r²SCAN+SOC gives BaZn$_3$P$_3$ (Pm-3n, no. 223) a density of states within about 0.4 eV of the Fermi level of 0.173 states/eV per atom.
PBEsol predicts that arsenic at the tin position (AsSn) in Ta$_3$Sn (P4/mmm, no. 123) (1 in every 8 substituted) has a density of states within about 0.4 eV of the Fermi level of 0.698 states/eV per atom.
r2SCAN predicts that a (11-20)-oriented surface of Pt$_3$CuAl$_6$ (P3m1, no. 156) (4.2-Å-thick slab) has a mean distance to the nearest neighbour of 2.509 Å, a distance between the film's outermost nuclei of 2.166 Å and a shortest distance between two atoms of 2.488 Å.
PBEsol predicts that copper at the aluminum position (CuAl) (next to 6 Al and 6 Co) in Co$_2$Al$_5$ (P6$_3$/mmc, no. 194) (1 in every 20 substituted) has a lattice constant a of 7.568 Å, a lattice constant c of 7.545 Å, a mean distance from the doped site to its 12 nearest neighbours of 2.527 Å and a change in volume per atom of -0.755 %.
r2SCAN gives a (010) film of Ca6Pt5Ag (about 7 Å thick ({110} on the underlying cubic axes)) (remark: doubtful) a work function of 2.99 eV.
r2SCAN predicts that a neutral aluminum-site vacancy (VAl) (site 2 of 3) in Ti$_3$CuAl$_2$ (P2/m, no. 10) (24-atom host supercell, chemical potentials taken from the elemental phases) has a formation energy of 2.92 eV.
r2SCAN gives a (11-20)-oriented surface of BaLaAl$_2$Ge$_2$ (P-3m1, no. 164) (4.3-Å-thick slab) a density of states within about 0.2 eV of the Fermi level of 0.725 states/eV per atom.
SG4 predicts that a neutral Mo-on-Ti antisite in TiMo7 (P4/mmm) (32-atom cell, Ti-rich) (remark: doubtful: it includes the strain energy of another functional's geometry) has a formation energy of 0.65 eV.
HISS predicts that manganese at the titanium position (MnTi) in titanium disulphide (TiS$_2$) (I4$_1$/amd, no. 141) (1 in every 8 substituted) has a calculated widest gap near the Fermi level of 0.290 eV, a calculated gap between filled and empty levels of 0.290 eV, a net spin moment of the cell of 3 μB and a largest spin moment on one atom of 3.382 μB. Experiment gives TiS2 (P-3m1) a band gap of 0.3 eV (give or take 0.1, an indirect gap, at an unstated temperature, by angle-resolved photoemission, on a nearly stoichiometric sample).
PBEsol predicts that LaPdPb (P31m, no. 157) has a density of states within about 0.4 eV of the Fermi level of 0.426 states/eV per atom.
PBEsol gives Mg$_3$HfTiMnN$_6$ (C2, no. 5) a bulk modulus of 206 GPa.
r2SCAN predicts that a (10-10)-oriented surface of MoPt$_5$ (P-62m, no. 189) (8.3-Å-thick slab) has a work function of 5.34 eV.
HSE06 predicts that Mg$_2$CdS$_2$Se (Cmc2$_1$, no. 36) has a formation energy of -1.26 eV/atom.
PET-OMat-S (machine-learned potential) gives a neutral carbon interstitial ($\mathrm{C_{i}}$) in ordered HfTa$_{0.5}$Nb$_{0.5}$C$_2$ (R-3m, no. 166) (32-atom host supercell, chemical potentials taken from the elemental phases) a formation energy of 4.84 eV.
PBEsol predicts that BiSb$_7$P$_6$Se$_2$ (Cm, no. 8) has a density of 6.196 g/cm³, a mean distance to the nearest neighbour of 2.674 Å, a lattice constant a of 14.12 Å, a lattice constant b of 7.647 Å, a lattice constant c of 8.651 Å and a β of the conventional cell of 126.3 °.
PBEsol gives the (100) surface of SrCeI4 (C2/c) (8.3 Å film) a mean distance to the nearest neighbour of 3.146 Å, a distance between the film's outermost nuclei of 9.412 Å and a shortest distance between two atoms of 3.096 Å.